First-principles data

Q: What does r2SCAN give for monoclinic SnMg3Ge5P6 (Cm)?
A: The density of states within about 0.4 eV of the Fermi level is 0.229 states/eV per atom.

Experimentally, Au2Nb3 (I4/mmm) has a volume of 17.34 Å³/atom (diffraction).
Task: estimate the r2SCAN result for tetragonal Au2Nb3 (I4/mmm).
Answer: volume 17.7 Å³/atom

Task: estimate the r2SCAN result for rhombohedral SnPb4Se2Te3 (R3m).
Answer: volume 32.1 Å³/atom

Q: What does PBEsol give for TiNbNi2Al4 (Pmm2)?
A: The lowest optical phonon at the zone centre (negative if imaginary) is 79.76 cm⁻¹.

Task: estimate the HSE06 result for Ti5Ru6Al (Immm).
Answer: volume 14.1 Å³/atom

Q: What does r2SCAN give for tetragonal InCoFe (I4mm)?
A: The net moment is 1.53 μB/atom.

Q: What does HSE06 give for cubic TiAg3NaTe4 (P-43m)?
A: The calculated smallest direct gap is 2.027 eV.

Task: estimate the PET-MAD-S 1.6 (machine-learned potential) result for orthorhombic Ga4InP2Sb3 (Imm2).
Answer: elastic Debye temperature 279.4 K

Task: estimate the HSE06 result for In4NP2Sb (P3m1).
Answer: calculated band gap 0.00 eV

Task: estimate the LDA result for spinel cadmium indium oxide (P = 4 GPa).
Answer: calculated smallest direct gap 1.063 eV

Task: estimate the PET-MAD-S 1.6 (machine-learned potential) result for AlB4Sb3As2 (R3m).
Answer: bulk modulus 92 GPa

Task: estimate the LDA result for tetragonal Ni2BeSi (P4/mmm).
Answer: density of states within about 0.2 eV of the Fermi level 0.421 states/eV per atom and mean Fermi velocity 6.503 10⁵ m/s

Q: What does AM05 give for MgIr2Sn2 (P-3m1)?
A: The energy of formation is -0.30 eV/atom.

Task: estimate the PBEsol result for tetragonal GaAg2BaSe4 (I-42m).
Answer: density of states within about 0.2 eV of the Fermi level 0.361 states/eV per atom

Task: estimate the optB86b-vdW result for orthorhombic GaCu5 (Cmmm) (remark: doubtful: it includes the strain energy of another functional's geometry).
Answer: energy of formation -0.06 eV/atom

Task: estimate the PBEsol result for monoclinic Sr2TeSeV4O16 (C2/m) (ε_[100] = +0.5%, uniaxial).
Answer: volume 15.2 Å³/atom